Simulation summary

AM05 predicts that cubic Zr$_3$MnO (Pm$\bar{3}$m, cubic) has a magnetic moment of 0.5 μB per atom.
LDA (VWN) gives hexagonal HfVS$_2$Te$_2$ (P$\bar{6}$m2, hexagonal) a calculated band gap of 0.0 eV.
PBEsol predicts that rhombohedral TiSiC$_2$ (R3m, rhombohedral) (pressure: 4.5 GPa) has a calculated band gap of 1.2 eV.
r2SCAN gives Y2PdAg (P4/mmm) (-2% biaxial strain in the (110) plane) a lattice constant a of 3.549 Å, a lattice constant c of 7.047 Å, a density of 7.342 g/cm³, a mean distance to the nearest neighbour of 3.000 Å, a shortest distance from Ag to its first shell of neighbours of 3.074 Å and a longest distance from Ag to its first shell of neighbours of 3.549 Å.
HSE06 gives orthorhombic In$_7$N$_3$As$_3$Sb (Imm2, orthorhombic) (uniaxially strained by -1.6% along [001]) a density of states within about 0.4 eV of the Fermi level of 0.081 states/eV per atom, an energy relative to the unstrained cell of 0.819 meV/atom and a uniaxial stress, positive in tension of -0.498 GPa.
HISS gives cubic VRh$_3$ (Pm$\bar{3}$m, cubic) (uniaxially strained by +2.4% along [001]) a density of states within about 0.2 eV of the Fermi level of 0.355 states/eV per atom, a mean Fermi velocity of 6.874 10⁵ m/s, an energy relative to the unstrained cell of 8.149 meV/atom and a uniaxial stress, positive in tension of 8.384 GPa.
HSE06 predicts that orthorhombic KNaS (Pnma, orthorhombic) (using the KCuS cell parameters) has a calculated smallest direct gap of 2.741 eV.
PET-OMAD-S (machine-learned potential) gives Rb2ZnSiTe4 (I-42m) a bulk modulus of 19 GPa.
rev-vdW-DF2 predicts that cubic potassium tantalate (Pm$\bar{3}$m, cubic) (under +3.6% shear between [001] and [110]) has a calculated band gap of 2.0 eV. Experiment gives unstrained KTaO3 (perovskite, cubic, Pm-3m) a band gap of 3.62 eV (286 K, second of two analyses, Faraday effect).
PBEsol gives Fe3MnCo2 (Cmmm) (remark: doubtful) a bulk modulus of 202 GPa.
r2SCAN predicts that orthorhombic BaO$_3$ (Aea2, orthorhombic) has a volume of 17 Å³ per atom.
PBEsol gives hexagonal Pd$_2$Te (P6$_3$/mmc, hexagonal) (remark: without LO-TO splitting) a highest zone-center phonon of 188 cm⁻¹.
PET-OMat-S (machine-learned potential) gives trigonal Ta$_2$NbV$_3$C$_3$ (P3m1, trigonal) (remark: without LO-TO splitting) a highest zone-center phonon of 624 cm⁻¹.
MACE-MPA-0 (machine-learned potential) gives orthorhombic Mg$_4$Bi$_6$O$_{13}$ (Amm2, orthorhombic) a shear modulus (Hill average) of 29.24 GPa, a Young's modulus (Hill average) of 73.62 GPa, a Poisson's ratio (Hill average) of 0.259, a longitudinal speed of sound in a polycrystal of 3.558 km/s, a transverse speed of sound in a polycrystal of 2.029 km/s and an elastic Debye temperature of 267.3 K.
optPBE-vdW gives orthorhombic Fe$_3$Se (Cmcm, orthorhombic) (remark: doubtful: it relaxed to a cell whose proportions differ from the given one's by over 8%) a density of states within about 0.2 eV of the Fermi level of 0.988 states/eV per atom, a spin polarisation near the Fermi level of -41.15 % and a largest spin moment on one atom of 2.697 μB.
HSE06 predicts that tetragonal MgZr$_2$Rh (P4mm, tetragonal) has a density of states within about 0.2 eV of the Fermi level of 0.378 states/eV per atom, a mean Fermi velocity of 4.917 10⁵ m/s, a shear modulus (Hill average) of 56.60 GPa, a Young's modulus (Hill average) of 142.4 GPa, an elastic constant C11 of 191.2 GPa and an elastic constant C12 of 61.85 GPa.
r²SCAN+D3(BJ) gives tetragonal Nb$_3$Te$_2$ (I4/mmm, tetragonal) ((001) biaxial strain, ε = +1%) (remark: without LO-TO splitting) a highest zone-center phonon of 269 cm⁻¹.
r2SCAN gives rhombohedral GeCrTe$_3$ (R$\bar{3}$, rhombohedral) a largest spin moment on one atom of 3.318 μB. When GeCrTe3 (R-3) is measured, the ordered moment is 3 μB (layered van der Waals crystal, ferromagnetic, single crystal, for Cr, 10 K, magnetization).
r²SCAN+SOC gives monoclinic Pt$_4$Pd$_4$ZnAg (C2/m, monoclinic) (remark: doubtful: it includes the strain energy of another functional's geometry) a formation energy of -0.1 eV per atom.
PBE0-1/3+SOC predicts that orthorhombic potassium iodate (Pmn2$_1$, orthorhombic) has a calculated band gap of 5.1 eV. Experiment gives KIO3 (P1) an optical gap of 4.02 eV (single crystal, 298 K, optical absorption edge).
PET-OMat-S (machine-learned potential) gives tetragonal TiIrCo$_2$ (P4/mmm, tetragonal) a lowest optical phonon at the zone centre (negative if imaginary) of 161.8 cm⁻¹.
r2SCAN predicts that Sn7Se5Te2 (R-3m) has a volume of 29 Å³ per atom.
MS0 gives tetragonal PbCaF$_4$ (I4$_1$/amd, tetragonal) a hole mass (harmonic mean over directions) of 2.987 m_e.
r2SCAN gives ZrCdNAs (R-3m) a volume of 18 Å³ per atom.
PBEsol gives MgK2ZnH4F2 (I4/mmm) a transverse speed of sound in a polycrystal of 2.436 km/s and an elastic Debye temperature of 351.4 K.
MS-B86bl gives HfPt3Zr4N2 (Fmmm) a density of states within about 0.2 eV of the Fermi level of 0.815 states/eV per atom.
r2SCAN gives monoclinic HgPtCl$_6$ (C2/m, monoclinic) (uniaxially strained by -1.5% along [001]) a calculated band gap of 1.5 eV.
r2SCAN predicts that half-Heusler HfPtGe has a lowest optical phonon at the zone centre (negative if imaginary) of 172.3 cm⁻¹, a mean lattice thermal conductivity at 300 K of 18.40 W/(m K) and a mean lattice thermal conductivity at 300 K with a single isotope of each element of 18.99 W/(m K).
PBEsol predicts that monoclinic lithium manganese(III) oxide (C2/m, monoclinic) (remark: not the ground state) has a calculated band gap of 0.2 eV.
r2SCAN predicts that orthorhombic AlCoRhNi (Pmmm, orthorhombic) (remark: doubtful) has a lowest optical phonon at the zone centre (negative if imaginary) of 169.8 cm⁻¹.
LDA gives hexagonal Ba$_2$CaCl$_6$ (P$\bar{6}$2m, hexagonal) (remark: doubtful: it includes the strain energy of another functional's geometry) a formation energy of -2.7 eV per atom.
LAK gives GaAlB2N4 (Cm) (remark: doubtful: it includes the strain energy of another functional's geometry) a formation energy of -0.8 eV per atom.